DFT results

Crystal	Space group	Method	Volume [Å³ per atom]	lab value
Cr$_3$MgN$_4$	P2$_1$/m, #11	r2SCAN meta-GGA	9.0	-
TcGa7Si8O28	No. 3	r2SCAN meta-GGA	10.5	-
Pd$_3$Ac	Pm$\bar{3}$m, #221	r2SCAN meta-GGA	19.7	-
AlMgSbTe	Pc, #7	r²SCAN+rVV10	31.2	-
Ce$_2$N	R$\bar{3}$m, #166	r2SCAN meta-GGA	23.5	-
SiOSe	Pnma, #62	rev-vdW-DF2	20.3	-
Sn$_2$AgRh$_5$	Pbam, #55	r2SCAN meta-GGA	15.6	-
MgBi$_2$O$_4$	P4$_2$/mbc, #135	r2SCAN meta-GGA	16.1	-
MnNiO$_3$	R3c, #161	HSE06 hybrid DFT	9.3	-
Ga$_2$MgGeO$_6$	R3, #146	PBE0	9.6	-
GaCoRh$_2$	Fm$\bar{3}$m, #225	r2SCAN meta-GGA	13.1	-
OsTe2	Pa-3	r²SCAN+rVV10	22.0	volume = 21.81 Å³/atom (diffraction)
CuLu$_2$LiSe$_4$	P2/m, #10	r²SCAN+rVV10	21.9	-
Ti$_3$Hf$_3$C$_2$N$_3$	Cm, #8	r2SCAN meta-GGA	11.9	-
Al$_3$NbZrSc	R3m, #160	r2SCAN meta-GGA	18.9	-
β′-gadolinium molybdate	-	r2SCAN meta-GGA	17.1	volume = 17.03 Å³/atom (diffraction)
ordered In$_{0.5}$Ga$_{0.5}$F$_2$	Cc, #9	r2SCAN meta-GGA	14.5	-
orthorhombic bismuth chromite	-	r²SCAN+U	11.7	BiCrO3 (C2/c): volume = 11.77 Å³/atom (50 K, diffraction)
MgMo2O5	Cmcm	r²SCAN+U	12.6	-
ReW	C2/m, #12	r2SCAN meta-GGA	15.4	-
zinc diphosphide	Pna2$_1$, #33	r²SCAN+rVV10	19.5	ZnP2 (P41212): volume = 19.99 Å³/atom (diffraction)
Sc$_{14}$K$_4$S$_{21}$	Cm, #8	r2SCAN meta-GGA	22.9	-
ScLaSiS	Cmcm, #63	r2SCAN meta-GGA	21.9	-
In$_2$C$_3$N$_6$	P$\bar{3}$1m, #162	r2SCAN meta-GGA	13.8	-
ZnTa$_3$	Pm$\bar{3}$n, #223	r2SCAN meta-GGA	17.0	-
Sn$_8$NiSr$_7$O$_{24}$	P4mm, #99	r²SCANh	13.2	-
germanium telluride	Pca2$_1$, #29	r²SCAN+D4	29.6	GeTe (Fm-3m): volume = 26.81 Å³/atom (diffraction)
CsCuThSeS2	Cmcm	r2SCAN meta-GGA	29.6	-
V2O5	Cc	r²SCAN+U	13.4	V2O5 (Pmmn): volume = 12.91 Å³/atom (diffraction)
Ga5CoTm	No. 123	r2SCAN meta-GGA	16.5	-
Zr$_5$Au$_2$N$_4$	P$\bar{3}$m1, #164	r2SCAN meta-GGA	14.3	-
Au$_2$ReMoNb$_2$	P4mm, #99	r2SCAN meta-GGA	16.8	-